DFT results

Within RPBE, silver(I) perrhenate (space group P3₁21) (compare: structure) is found to have a GGA-RPBE atomic volume of 29.15 A^3/atom and an E_form (GGA-RPBE) of -1.311 eV/atom. Measurements on AgReO4 (I41/a) find a formation enthalpy of -735.8 kJ/mol (evaluated thermochemical data). Measurements on AgReO4 (I41/a) find a volume of 14.18 Å³/atom (297 K, diffraction).
Within RPBE, Na₂AlSi (space group P4/nmm) (compare: mixture) is found to have a GGA-RPBE atomic volume of 26.03 A^3/atom and an E_form (GGA-RPBE) of -0.049 eV/atom.